Simulation summary

Q: What does HSE06 hybrid DFT give for BaCo2O4 [Cmc21]?
A: The site magnetic moment (max.) is 2.82 μ_B, the magnetization is 0.00 T and the E(lowest non-FM order) − E(FM) is -223 meV per magnetic atom.

Q: What does HSE06 hybrid DFT give for Fe3MnSm4O12 [No. 14] (remark: 4f moments left out)?
A: The site magnetic moment (max.) is 3.96 μ_B, the magnetization is 0.00 T and the E(lowest non-FM order) − E(FM) is -233 meV per magnetic atom.

Measurements on CoO (Fm-3m) find an ordered moment of 3.8 μB (for Co, bulk).
Task: estimate the PBE+U result for cubic CoO [No. 225].
Answer: site magnetic moment (max.) 2.55 μ_B, magnetization 0.00 T and E(lowest non-FM order) − E(FM) -86 meV per magnetic atom

Q: What does GGA-PBE give for KEu2TaO5 [Immm]?
A: The site magnetic moment (max.) is 6.51 μ_B, the magnetization is 0.00 T and the E(lowest non-FM order) − E(FM) is -6 meV per magnetic atom.

Task: estimate the GGA-PBE result for Gd2NaF7 [No. 2].
Answer: site magnetic moment (max.) 6.84 μ_B, magnetization 1.20 T and E(lowest non-FM order) − E(FM) 0.0 meV per magnetic atom

Q: What does GGA-PBEsol give for Li2I2O8 [No. 1] (remark: the magnetic order is undecided)?
A: The site magnetic moment (max.) is 0.53 μ_B, the magnetization is 0.13 T and the E(lowest non-FM order) − E(FM) is 0.0 meV per magnetic atom.

Task: estimate the r²SCAN+rVV10 result for KFeO4Te [No. 143].
Answer: site magnetic moment (max.) 3.67 μ_B, magnetization 0.00 T and E(lowest non-FM order) − E(FM) -166 meV per magnetic atom

Task: estimate the r2SCAN meta-GGA result for CaEuZr2O6 [Pmc21].
Answer: site magnetic moment (max.) 6.64 μ_B, magnetization 0.00 T and E(lowest non-FM order) − E(FM) -2 meV per magnetic atom

Task: estimate the r2SCAN meta-GGA result for Mn4Co3GaC [I4mm].
Answer: site magnetic moment (max.) 2.96 μ_B, magnetization 1.91 T, abs(P(E_F)) 10 % and E(lowest non-FM order) − E(FM) 33.2 meV per magnetic atom

Task: estimate the r2SCAN meta-GGA result for MnCo4B2P [I4/mcm] (remark: the magnetic order is undecided).
Answer: site magnetic moment (max.) 2.86 μ_B, magnetization 1.02 T, abs(P(E_F)) 3 % and E(lowest non-FM order) − E(FM) 0.0 meV per magnetic atom

Task: estimate the r2SCAN meta-GGA result for CoLiAs [No. 129].
Answer: site magnetic moment (max.) 0.85 μ_B, magnetization 0.00 T, abs(P(E_F)) 0.0 % and E(lowest non-FM order) − E(FM) -9 meV per magnetic atom

Task: estimate the r2SCAN meta-GGA result for CoSr2B2O7 [No. 113].
Answer: site magnetic moment (max.) 2.96 μ_B, magnetization 0.00 T and E(lowest non-FM order) − E(FM) -34 meV per magnetic atom

Task: estimate the r2SCAN meta-GGA result for HgTi [No. 123].
Answer: site magnetic moment (max.) 1.01 μ_B, magnetization 0.00 T, abs(P(E_F)) 0.0 % and E(lowest non-FM order) − E(FM) -5 meV per magnetic atom

Task: estimate the r²SCAN+U result for CrCo2LiO4 [No. 12].
Answer: site magnetic moment (max.) 2.59 μ_B, magnetization 1.43 T and E(lowest non-FM order) − E(FM) 7.3 meV per magnetic atom

Q: What does r²SCAN+rVV10 give for Mn2SbO6 [No. 136]?
A: The site magnetic moment (max.) is 3.00 μ_B, the magnetization is 0.88 T, the abs(P(E_F)) is 100 % and the E(lowest non-FM order) − E(FM) is 16 meV per magnetic atom.

Q: What does r2SCAN meta-GGA give for Y3FeO6 [R3]?
A: The site magnetic moment (max.) is 3.93 μ_B, the magnetization is 0.00 T and the E(lowest non-FM order) − E(FM) is -2 meV per magnetic atom.

In the lab, NiNaO2 (C2/m) shows an ordered moment of 1 μB (monoclinic Jahn-Teller distorted layered structure, powder, for Ni, neutron diffraction).
Q: What does HSE06 hybrid DFT give for O'3-NiNaO2 [No. 12]?
A: The site magnetic moment (max.) is 0.87 μ_B, the magnetization is 0.30 T and the E(lowest non-FM order) − E(FM) is 0.0 meV per magnetic atom.

Task: estimate the r2SCAN meta-GGA result for Nb2LaO6 [No. 51] (remark: the magnetic order is undecided).
Answer: site magnetic moment (max.) 0.10 μ_B, magnetization 0.04 T, abs(P(E_F)) 51 % and E(lowest non-FM order) − E(FM) 1 meV per magnetic atom

Q: What does r²SCAN+U give for NaFeO3 [Fd-3m]?
A: The site magnetic moment (max.) is 2.78 μ_B, the magnetization is 0.62 T and the E(lowest non-FM order) − E(FM) is 7.6 meV per magnetic atom.

Q: What does PBE0 give for ScCoF6 [No. 148]?
A: The site magnetic moment (max.) is 3.23 μ_B and the magnetization is 0.00 T.

Q: What does r²SCAN+U+rVV10 give for RuMnLiBr6 [No. 149]?
A: The site magnetic moment (max.) is 4.56 μ_B, the magnetization is 0.00 T and the E(lowest non-FM order) − E(FM) is -6.7 meV per magnetic atom.

Task: estimate the r²SCAN+U result for Co4Fe5Ge3O16 [Cm].
Answer: site magnetic moment (max.) 3.95 μ_B, magnetization 0.00 T and E(lowest non-FM order) − E(FM) -28.6 meV per magnetic atom

Q: What does r²SCAN+U give for Cs2TlCeI6 [Fm-3m] (remark: the magnetic order is undecided)?
A: The site magnetic moment (max.) is 1.03 μ_B, the magnetization is 0.02 T and the E(lowest non-FM order) − E(FM) is 0.0 meV per magnetic atom.

Task: estimate the r²SCAN+U+rVV10 result for MnLiSi2O6 [No. 15].
Answer: site magnetic moment (max.) 3.33 μ_B, magnetization 0.00 T and E(lowest non-FM order) − E(FM) -2 meV per magnetic atom

Task: estimate the r²SCAN+U result for Mn5Li6O12 [No. 162] (remark: the magnetic order is undecided).
Answer: site magnetic moment (max.) 4.08 μ_B, magnetization 0.27 T and E(lowest non-FM order) − E(FM) -24 meV per magnetic atom

Task: estimate the r2SCAN meta-GGA result for Mn2LuSi2C [No. 123].
Answer: site magnetic moment (max.) 2.08 μ_B, magnetization 0.00 T, abs(P(E_F)) 0.0 % and E(lowest non-FM order) − E(FM) -95 meV per magnetic atom

Task: estimate the r2SCAN meta-GGA result for VCo [Pm-3m].
Answer: site magnetic moment (max.) 1.56 μ_B, magnetization 0.95 T, abs(P(E_F)) 63 % and E(lowest non-FM order) − E(FM) 78 meV per magnetic atom

Q: What does r²SCAN+U give for NASICON-type MnTi4P6O24 (remark: the magnetic order is undecided)?
A: The site magnetic moment (max.) is 4.37 μ_B, the magnetization is 0.13 T and the E(lowest non-FM order) − E(FM) is 0.0 meV per magnetic atom.

Task: estimate the r²SCAN+U result for Mn3O4F [No. 15].
Answer: site magnetic moment (max.) 3.34 μ_B, magnetization 0.00 T and E(lowest non-FM order) − E(FM) -17 meV per magnetic atom

Task: estimate the r2SCAN meta-GGA result for Cr5KTe4Se4 [No. 12].
Answer: site magnetic moment (max.) 3.06 μ_B, magnetization 0.00 T and E(lowest non-FM order) − E(FM) -6.1 meV per magnetic atom

Q: What does r²SCAN+U give for V2AlO4 [No. 141]?
A: The site magnetic moment (max.) is 1.82 μ_B and the E(lowest non-FM order) − E(FM) is -194.6 meV per magnetic atom.

Task: estimate the r²SCAN+U result for Ni9O10 [P-1].
Answer: site magnetic moment (max.) 1.66 μ_B and E(lowest non-FM order) − E(FM) -67.3 meV per magnetic atom